{"formula": "monoclinic In₅AlN₄P₂", "sg": "Cm", "xc": "MACE-MPA-0+D3(BJ) (machine-learned potential)", "Hill shear modulus [GPa]": 34.33, "VRH-averaged elastic modulus E [GPa]": 92.58, "Poisson's ratio (Hill)": 0.348, "empirical Vickers hardness estimate [GPa]": 5.184, "polycrystalline longitudinal elastic wave velocity v_l [km/s]": 5.053, "S-wave velocity of the polycrystalline material [km/s]": 2.437}
{"formula": "Sc2InY2N5", "sg": "R-3m", "xc": "PET-OMat-S (machine-learned potential)", "Hill shear modulus [GPa]": 108.6, "VRH-averaged elastic modulus E [GPa]": 268.2, "single-crystal elastic constant C11 [GPa]": 333.4, "single-crystal elastic constant C12 [GPa]": 102.1, "single-crystal elastic constant C13 [GPa]": 79.25, "single-crystal elastic constant C33 [GPa]": 331.9}
{"formula": "monoclinic ScCu₃In₂O₆", "sg": "C2/m", "xc": "SevenNet-l3i5 (machine-learned potential)", "Hill shear modulus [GPa]": 35.89, "VRH-averaged elastic modulus E [GPa]": 98.07, "Poisson's ratio (Hill)": 0.366, "polycrystalline longitudinal elastic wave velocity v_l [km/s]": 5.498, "S-wave velocity of the polycrystalline material [km/s]": 2.526, "elastic Debye temperature θ_D [K]": 353.2}
{"formula": "rhombohedral Fe₂Co₄PbSi", "sg": "R3̄m", "xc": "MACE-MPA-0 (machine-learned potential)", "Hill shear modulus [GPa]": 64.36, "VRH-averaged elastic modulus E [GPa]": 171.8, "single-crystal elastic constant C11 [GPa]": 318.4, "single-crystal elastic constant C12 [GPa]": 130.7, "single-crystal elastic constant C13 [GPa]": 121.4, "single-crystal elastic constant C33 [GPa]": 209.0}
{"formula": "tetragonal BiF₅", "sg": "I4/m", "xc": "PET-OMat-S+D3(BJ) (machine-learned potential)", "Hill shear modulus [GPa]": 17.81, "VRH-averaged elastic modulus E [GPa]": 42.57, "single-crystal elastic constant C11 [GPa]": 22.30, "single-crystal elastic constant C12 [GPa]": 9.24, "single-crystal elastic constant C13 [GPa]": 3.37, "single-crystal elastic constant C33 [GPa]": 207.1}
{"formula": "trigonal Rh₂Ni", "sg": "P3̄m1", "xc": "MACE-MPA-0 (machine-learned potential)", "Hill shear modulus [GPa]": 120.6, "VRH-averaged elastic modulus E [GPa]": 311.4, "single-crystal elastic constant C11 [GPa]": 434.5, "single-crystal elastic constant C12 [GPa]": 170.0, "single-crystal elastic constant C13 [GPa]": 148.8, "single-crystal elastic constant C33 [GPa]": 434.5}
{"formula": "hexagonal Ta₅P₆", "sg": "P6₃/mcm", "xc": "SevenNet-0 (machine-learned potential)", "Hill shear modulus [GPa]": 31.56, "VRH-averaged elastic modulus E [GPa]": 87.55, "single-crystal elastic constant C11 [GPa]": 183.2, "single-crystal elastic constant C12 [GPa]": 125.6, "single-crystal elastic constant C13 [GPa]": 114.6, "single-crystal elastic constant C33 [GPa]": 128.6}
{"formula": "ZrN", "sg": "P63/mmc", "case": "on the lattice of NbN", "xc": "PET-OMat-S (machine-learned potential)", "Hill shear modulus [GPa]": 179.0, "VRH-averaged elastic modulus E [GPa]": 458.5, "single-crystal elastic constant C11 [GPa]": 611.4, "single-crystal elastic constant C12 [GPa]": 229.4, "single-crystal elastic constant C13 [GPa]": 206.6, "single-crystal elastic constant C33 [GPa]": 628.9, "measured": "unstrained ZrN (Fm-3m): shear modulus 160 GPa; unstrained ZrN (fcc, Fm-3m): Young's modulus 510 GPa"}
{"formula": "orthorhombic PdNiSn₂", "sg": "Pmn2₁", "xc": "PET-OMat-S (machine-learned potential)", "Hill shear modulus [GPa]": 29.93, "VRH-averaged elastic modulus E [GPa]": 81.52}
{"formula": "tetragonal Sr₂SnTiO₆", "sg": "P4/mmm", "xc": "rigid-ion Morse (force field)", "Hill shear modulus [GPa]": 94.50, "VRH-averaged elastic modulus E [GPa]": 237.3, "single-crystal elastic constant C11 [GPa]": 297.2, "single-crystal elastic constant C12 [GPa]": 84.85, "single-crystal elastic constant C13 [GPa]": 105.3, "single-crystal elastic constant C33 [GPa]": 270.0}
{"formula": "tetragonal Fe₂Pd₃Ag₃", "sg": "P4mm", "xc": "SevenNet-l3i5 (machine-learned potential)", "Hill shear modulus [GPa]": 33.49, "VRH-averaged elastic modulus E [GPa]": 91.79, "single-crystal elastic constant C11 [GPa]": 150.2, "single-crystal elastic constant C12 [GPa]": 101.1, "single-crystal elastic constant C13 [GPa]": 107.2, "single-crystal elastic constant C33 [GPa]": 131.9}
{"formula": "hexagonal Co₆ZrVGe₅", "sg": "P6̄m2", "xc": "PET-OMat-S (machine-learned potential)", "Hill shear modulus [GPa]": 86.56, "VRH-averaged elastic modulus E [GPa]": 223.2, "single-crystal elastic constant C11 [GPa]": 285.2, "single-crystal elastic constant C12 [GPa]": 110.1, "single-crystal elastic constant C13 [GPa]": 103.3, "single-crystal elastic constant C33 [GPa]": 398.9}
{"formula": "monoclinic Ta₅NbC₃", "sg": "Cm", "xc": "PET-MAD-S 1.6 (machine-learned potential)", "Hill shear modulus [GPa]": 111.1, "VRH-averaged elastic modulus E [GPa]": 289.6, "Poisson's ratio (Hill)": 0.303, "polycrystalline longitudinal elastic wave velocity v_l [km/s]": 5.351, "S-wave velocity of the polycrystalline material [km/s]": 2.842, "elastic Debye temperature θ_D [K]": 393.6}
{"formula": "fcc Li", "xc": "PET-OMat-S (machine-learned potential)", "Hill shear modulus [GPa]": 6.27, "VRH-averaged elastic modulus E [GPa]": 16.54, "E − E_bcc [meV/atom]": -1.23, "Poisson's ratio (Hill)": 0.320, "measured": "Li (Im-3m): shear modulus 4 GPa (298 K, Hill average of elastic constants measured by nanoindentation); Li (bcc, Im-3m): Poisson's ratio 0.36; Li (phase not stated): Young's modulus 11.5 GPa (83 K, low reliability)"}
{"formula": "SnPtS4", "sg": "P3m1", "xc": "PET-OMat-S+D3(BJ) (machine-learned potential)", "Hill shear modulus [GPa]": 27.63, "VRH-averaged elastic modulus E [GPa]": 68.87, "single-crystal elastic constant C11 [GPa]": 158.1, "single-crystal elastic constant C12 [GPa]": 48.15, "single-crystal elastic constant C13 [GPa]": 17.92, "single-crystal elastic constant C33 [GPa]": 35.69}
{"formula": "cubic Si₃Ge₅", "sg": "P4̄3m", "xc": "PBE", "Hill shear modulus [GPa]": 54.12, "VRH-averaged elastic modulus E [GPa]": 129.4, "single-crystal elastic constant C11 [GPa]": 125.5, "single-crystal elastic constant C12 [GPa]": 43.73, "single-crystal elastic constant C44 [GPa]": 65.32}